When LiTiO2 (P4/mmm) is calculated with vdW-DF, the bulk modulus is 173 GPa. We ran DFT (r2SCAN) on orthorhombic ordered Mg0.375Cd0.25Zn0.375S (#35) and found that its hole mass (harmonic mean over directions) is 0.561 m_e. When GeHfO4 (Cmmm) is calculated with SevenNet-0 (machine-learned potential), the bulk modulus is 207 GPa. In the lab, GeHfO4 (I41/a) shows a bulk modulus of 242 GPa. We ran DFT (r2SCAN) on tetragonal ZrCrN2 (#123) and found that its net moment is 0.79 μB/atom. We ran SevenNet-l3i5 (machine-learned potential) on rhombohedral Cs2WBr3I3 (#160) and found that its bulk modulus is 9 GPa. When hexagonal IrCo3 (#187) is calculated with DFT (r2SCAN), the density of states within about 0.4 eV of the Fermi level is 0.867 states/eV per atom and the largest spin moment on one atom is 1.892 μB. We ran PET-OMAD-S (machine-learned potential) on tetragonal NaZn2Al2 (#139) (under +3.6% shear between [001] and [110]) and found that its energy relative to the unstrained cell is 2.110 meV/atom and its shear stress is 0.986 GPa. When orthorhombic NbMoGe2Si2 (#22) is calculated with DFT (PBEsol) (remark: doubtful: it includes the strain energy of another functional's geometry), the energy of formation is -0.39 eV/atom. When tetragonal FePt2Ni (#123) is calculated with MACE-MPA-0 (machine-learned potential), the energy of formation is -0.21 eV/atom. When hexagonal B6N5As (#189) is calculated with rev-vdW-DF2, the volume is 10.3 Å³/atom. We ran PBE+D3(BJ) on hexagonal TiWS2Se2 (#187) and found that its density of states within about 0.2 eV of the Fermi level is 0.390 states/eV per atom. We ran DFT (PBEsol) on cubic SnHfO3 (#221) and found that its bulk modulus is 179 GPa. We ran DFT (r2SCAN) on monoclinic Nb5C2N3 (#12) and found that its energy of formation is -1.01 eV/atom. When cubic Cs2SiF6 (cesium silicofluoride) (#225) ([111] axis strained by +2%, remaining dimensions unchanged) is calculated with DFT (PBEsol) (remark: without LO-TO splitting), the top optical phonon is 702 cm-1. When unstrained Cs2SiF6 (Fm-3m) is measured, the highest zone-centre phonon is 723 cm⁻¹ (powder, infrared absorption in Nujol mull). We ran PET-OMat-S (machine-learned potential) on Fe3Pt2Pd3Mn4 (P2/m) (remark: not the ground state) and found that its volume is 14.1 Å³/atom. We ran MACE-MPA-0 (machine-learned potential) on Pt2NiCu3 (P-3m1) (-1% biaxial strain in the (0001) plane) and found that its energy relative to the unstrained cell is 3.043 meV/atom and its mean in-plane stress, positive in tension is -3.753 GPa. When rhombohedral Li2BiNbO6 (#146) (ε_biax = -2% in the (10-10) plane) is calculated with DFT (PBE) (remark: doubtful), the mean electron mass is 0.77 m_e. We ran PBE0 on cubic Cs2NiF6 (caesium hexafluoronickelate(IV)) (#225) and found that its calculated band gap is 5.14 eV. We ran HSE06@PBE on TaNbO5 (I4mm) and found that its calculated smallest direct gap is 3.167 eV. When monoclinic ordered In0.2Ga0.8P0.2As0.8 (#8) is calculated with DFT (PBE), the lattice constant a is 13.54 Å, the lattice constant b is 4.089 Å, the lattice constant c is 10.02 Å, the density is 4.973 g/cm³, the mean distance to the nearest neighbour is 2.470 Å and the β of the conventional cell is 119.4 °. When cubic TiCo (#221) (under 4 GPa pressure) is calculated with DFT (PBEsol), the calculated band gap is 0.00 eV. Experiment gives TiCo (Pm-3m) at ambient pressure a band gap of 0 eV (a metal, no gap). When tetragonal ordered W0.2Mo0.8 (#139) is calculated with DFT (PBE), the energy of formation is 0.34 eV/atom. When rhombohedral ordered In1.5Ga0.5O3 (#146) is calculated with DFT (PBE), the volume is 12.3 Å³/atom. When SrRuO3 (I4/mcm) (-0.8% biaxial strain in the (001) plane) is calculated with MACE-MPA-0 (machine-learned potential), the energy relative to the unstrained cell is 0.872 meV/atom and the mean in-plane stress, positive in tension is -1.393 GPa. When FeAu7 (I4/mmm) (-1% uniaxial strain along [110]) is calculated with DFT (PBEsol), the volume is 16.5 Å³/atom. We ran DFT (PBE) on rhombohedral Co4Al3Si (#146) and found that its density of states within about 0.2 eV of the Fermi level is 0.768 states/eV per atom, its spin polarisation near the Fermi level is 0.68 % and its largest spin moment on one atom is 0.451 μB. When In4PBi3 (Amm2) (+0.5% uniaxial strain along [010]) is calculated with DFT (LDA), the longest distance from P to its first shell of neighbours is 2.952 Å and the mean transverse strain is -0.246 %. When tetragonal TlCuTiN2 (#115) is calculated with RPBE, the density of states within about 0.2 eV of the Fermi level is 0.202 states/eV per atom. When monoclinic ordered In0.4Ga0.4Al0.2P (#5) (C2-type ordering) is calculated with PET-OMat-S+D3(BJ) (machine-learned potential), the shear modulus (Hill average) is 39.23 GPa, the Young's modulus (Hill average) is 100.3 GPa, the highest zone-centre vibration of the computed cell is 436.0 cm⁻¹, the energy relative to the Imm2 order is -1.012 meV/atom, the Poisson's ratio (Hill average) is 0.279 and the Vickers hardness (empirical estimate) is 5.924 GPa. We ran MACE-MPA-0+D3(BJ) (machine-learned potential) on cubic antiperovskite Ca3SnO (ε_biax = +0.75% in the (001) plane) and found that its energy relative to the unstrained cell is 0.916 meV/atom and its mean in-plane stress, positive in tension is 0.867 GPa. We ran TPSS on rhombohedral ordered W0.5Mo0.5 (#166) (under 12 GPa pressure) and found that its density of states within about 0.2 eV of the Fermi level is 0.742 states/eV per atom and its mean Fermi velocity is 7.034 10⁵ m/s. When rhombohedral LiGeSi (#160) is calculated with PET-OMAD-S (machine-learned potential), the elastic constant C44 is 16.57 GPa, the Poisson's ratio (Hill average) is 0.171, the longitudinal speed of sound in a polycrystal is 4.745 km/s, the transverse speed of sound in a polycrystal is 2.990 km/s and the elastic Debye temperature is 370.9 K.